DFT results

| compound | symmetry | system | functional | remark | average volume per atom [Å³/atom] | experimental value |
|---|---|---|---|---|---|---|
| Mo₅Ni | P6̄m2 | - | GGA-PBEsol | - | 14.7 | - |
| AlAsGaN | Pm | - | r²SCAN | - | 17.6 | - |
| gamma-GeTe | - | - | DFT-LDA | - | 25.9 | GeTe (Fm-3m): volume 26.81 Å³/atom (diffraction) |
| Ge₂NbSb | R3m | - | DFT-LDA | - | 20.2 | - |
| AgAu₂Sn | F4̄3m | - | GGA-PBE | - | 19.8 | - |
| Al₂LaLuO₆ | Pmma | Pmma-type order, 33% pairs of dissimilar atoms | SevenNet-0+D3(BJ) (machine-learned potential) | - | 10.4 | - |
| B2 AgMg | - | - | GGA-PBEsol | - | 17.7 | volume 16.85 Å³/atom (diffraction) |
| D019 MoRh3 | P63/mmc | - | r²SCAN | - | 14.0 | volume 14.02 Å³/atom (diffraction) |
| CdZn3S2Te2 | Cmm2 | -2% biaxial strain in the (010) plane | r²SCAN | - | 24.7 | - |
| GeSi₂ | P3̄m1 | - | r²SCAN | - | 21.0 | - |
| C₄HfTa₃ | Pm3̄m | - | GGA-PBE | - | 11.5 | - |
| Si₂VW | Pmm2 | - | r²SCAN+rVV10 | - | 13.8 | - |
| LaNi₂O₆Y | P4/mmm | - | SevenNet-0 (machine-learned potential) | - | 11.1 | - |
| ordered Sn₀.₂Si₀.₈C | I4̄m2 | - | r²SCAN | - | 11.3 | - |
| LaPb3 | Pm-3m | - | MACE-MPA-0 (machine-learned potential) | - | 30.5 | volume 29.52 Å³/atom (diffraction) |
| PbSe₂Zn | R3̄m | - | GGA-PBEsol | - | 23.0 | - |
| cubic perovskite CaO₃Sn | - | P = 4 GPa | rigid-ion Morse (force field) | - | 12.6 | CaO3Sn (Pm-3m) at ambient pressure: volume 10.97 Å³/atom (diffraction) |
| O₆RuSnSr₂ | P4/mmm | - | GGA-PBE | not the ground state | 13.2 | - |
| ordered Hf₀.₇₅Zr₀.₂₅O₂ | P4̄m2 | - | GGA-PBEsol | - | 10.9 | - |
| HfO₈SiSnTi | I4̄m2 | P = 8 GPa | r²SCAN | - | 11.0 | - |
| Co5Pd | Amm2 | +3% biaxial strain in the (001) plane | MEAM (force field) | - | 12.3 | - |
| CoFe₂O₄ | Fd3̄m | ε_biax = +0.5% in the (001) plane | LAK | doubtful: the cell isn't fully relaxed | 11.0 | - |
| h-BN | P63/mmc | at 1 GPa | GFN1-xTB (tight binding) | - | 8.6 | BN (P63/mmc) at ambient pressure: volume 9.04 Å³/atom (diffraction) |
| LiCaP | P-62m | - | PET-OMAD-S+D3(BJ) (machine-learned potential) | - | 17.8 | - |
| N₂SnZn | P3m1 | - | PET-OMAD-S+D3(BJ) (machine-learned potential) | - | 13.2 | - |
| MnP | Pnma | - | SevenNet-l3i5 (machine-learned potential) | - | 11.9 | volume 12.34 Å³/atom (diffraction) |
| Ba2AlTaO6 | P4/mmm | - | GGA-PBE | - | 13.2 | - |
| Ga₂Zr₃ | P4/mbm | ε_biax = -1.5% in the (001) plane | GGA-PBEsol | - | 19.1 | unstrained Ga2Zr3 (P4/mbm): volume 19.94 Å³/atom (diffraction) |
| GaN₂Y | P4/mmm | - | PET-MAD-S 1.6 (machine-learned potential) | - | 12.6 | - |
| O₅SiV₂ | Cmc2₁ | - | PBE+U | - | 11.0 | - |
| B₃Ga₂P₅ | Imm2 | - | GGA-PBEsol | - | 14.6 | - |
| P₂PbSi | P3m1 | ε_biax = -1.6% in the (0001) plane | SevenNet-l3i5+D3(BJ) (machine-learned potential) | - | 24.2 | - |